Calculated properties

## Ta2Si (I4/mcm)
DFT-PBEsol results
DOS within ~0.2 eV of EF: 0.568 states/eV per atom

## ordered Zr0.5Ti0.5O2 (I-4m2), (100) surface plane, 5.8-Å-thick slab
DFT-HSE06 results
calculated Eg (direct): 4.458 eV
expt.: bulk Zr0.5Ti0.5O2 (alloy, Pbcn): band gap 3.65 eV (diffuse reflectance at room temperature)

## ordered Sn0.125Si0.875 (P3m1), Ga-for-Si substitution (site 1 of 7), on 1 of 28 sublattice sites
DFT-PBEsol results
DOS within ~0.4 eV of EF: 0.092 states/eV per atom

## Pt2Cu3 (R-3m)
EAM (force field) results
Voigt–Reuss–Hill shear modulus: 44.56 GPa
VRH Young's modulus: 122.0 GPa
elastic stiffness coefficient c11: 230.5 GPa
elastic stiffness coefficient c12: 128.2 GPa
elastic stiffness coefficient c13: 107.4 GPa
elastic stiffness coefficient c33: 257.3 GPa

## ordered GaAs0.25P0.75 (P-43m)
DFT-PBE results
atomic volume: 21.5 Å³/atom

## MoPO5 (P4/n), neutral P-site vacancy, 28-atom host supercell, chemical potentials taken from the elemental phases
DFT-r2SCAN results
remark: doubtful
formation energy: 7.05 eV

## PdZnAl4 (I422), Cd-for-Zn substitution, on 1 of 4 sublattice sites
DFT (LDA) results
remark: doubtful: it includes the strain energy of another functional's geometry
ΔE_sub: 0.90 eV

## NaCoZr2F11 (C2/m)
WC results
remark: doubtful
calculated max. energy gap near EF: 1.365 eV

## InGaAl2O6 (R3)
PBE0@PBE results
calculated max. energy gap near EF: 5.342 eV
calculated E_LUMO − E_HOMO: 5.342 eV

## Cu4Al3 (C2/m)
EAM (force field) results
Voigt–Reuss–Hill shear modulus: 54.43 GPa
VRH Young's modulus: 145.4 GPa
νH: 0.336
polycrystalline longitudinal elastic wave velocity vl: 5.960 km/s
vt (polycrystal): 2.962 km/s
elastic Debye temperature θD: 422.9 K

## WOSe (P-6m2), Nb-for-W substitution (next to 6 O), doped with 25% niobium
rev-vdW-DF2 results
remark: doubtful
net spin magnetisation per cell: 0.433 Bohr magnetons
maximum spin magnetic moment on a single atom: 0.222 Bohr magnetons

## In2Ga2As3P (Fmm2)
DFT-PBEsol results
mean As–neighbor distance (4 nearest neighbors): 2.541 Å

## AlN (F-43m)
HSE06@PBE results
calculated Eg (direct): 5.579 eV
expt.: AlN (F-43m): smallest direct gap 5.93 eV (film, spectroscopic ellipsometry)

## ZrTaIr2Si2 (Pmn21), (100) surface plane, 7.8-Å-thick slab
DFT-r2SCAN results
E_vac − EF: 4.57 eV

## Sb, (10-11) film, thickness ≈ 11 Å, As substituted for the outermost Sb
RPBE results
remark: doubtful: a label or description may not fit the structure that was computed
calculated bandgap energy: 0.00 eV

## CsAg3S2 (C2/m), Cl-for-S substitution (site 1 of 2), doped with 25% chlorine
DFT-PBEsol results
cell length a: 15.49 Å
lattice constant b: 4.171 Å
unit-cell edge length c: 9.370 Å
mean distance between the dopant and its 4 nearest neighbours: 2.907 Å
change in cell volume per atom: 2.018 %